First-principles data

Rh4Ge3Sb6Te3 (space group R3, rhombohedral) by r2SCAN meta-GGA -> formation energy per atom -0.38 eV atom⁻¹
Be2ReO5F (space group P-1, triclinic) by r2SCAN+rVV10 -> formation energy per atom -2.37 eV atom⁻¹
La3SbO3 (space group C2/m, monoclinic) by r2SCAN+rVV10 -> theoretical energy gap 0.98 eV
MgCdS2 (space group I-42d) by DFT (PBEsol) -> cell volume per atom 23.6 Å³ per atom
Hg3Re2O8S2 (space group C2/c) by HSE06 hybrid DFT -> theoretical direct band gap 4.72 eV, theoretical E_g^SOC 4.68 eV, calculated density 6.28 g cm⁻³, energy above the lowest-energy combination of other phases -19 meV atom⁻¹
Lu2Pd2Pb (space group P4/mbm) by r2SCAN meta-GGA -> cell volume per atom 21.3 Å³ per atom; vs experiment: volume = 21.07 Å³/atom (diffraction)
IrSeBr (space group Pnma, orthorhombic) by r2SCAN+rVV10 -> formation energy per atom -0.26 eV atom⁻¹
LuCoNi2B2 (space group P6/mmm, hexagonal) by r2SCAN meta-GGA -> magnetic moment 0.00 Bohr magnetons per atom
Li2FeN2 (space group Ibam) by r2SCAN+rVV10 -> formation energy per atom -0.46 eV atom⁻¹
NbVF6 (space group Fm-3m) by DFT (PBE) -> calculated density 3.25 g cm⁻³, energy above the lowest-energy combination of other phases 44 meV atom⁻¹, cohesive energy of the solid 5.24 eV atom⁻¹, N(E_F) 0.42 per eV per atom
CdSO4 (space group P6222) by HSE06 hybrid DFT -> theoretical energy gap 5.43 eV
Na3VO4 (space group P-43n, cubic) by HSE06 hybrid DFT -> theoretical direct band gap 5.40 eV
NaTl-type LiGa by the RPA on formation and cohesion (on PBEsol's orbitals) -> energy of formation from the elements within the RPA -0.35 eV atom⁻¹, atomisation energy per atom within the random phase approximation (RPA) 2.41 eV atom⁻¹; vs experiment: formation enthalpy = -69 kJ/mol (by direct reaction calorimetry)
ordered LiBa0.5Sr0.5PO4 (space group P-3, trigonal) by r2SCAN meta-GGA -> calculated density 3.90 g cm⁻³, energy above the lowest-energy combination of other phases 6 meV atom⁻¹, cohesive energy of the solid 5.54 eV atom⁻¹
LiMnS2 (space group I-42d) by r2SCAN meta-GGA -> cell volume per atom 20.4 Å³ per atom
chalcopyrite CaGeN2 by HSE06 hybrid DFT -> theoretical direct band gap 4.09 eV, calculated density 4.44 g cm⁻³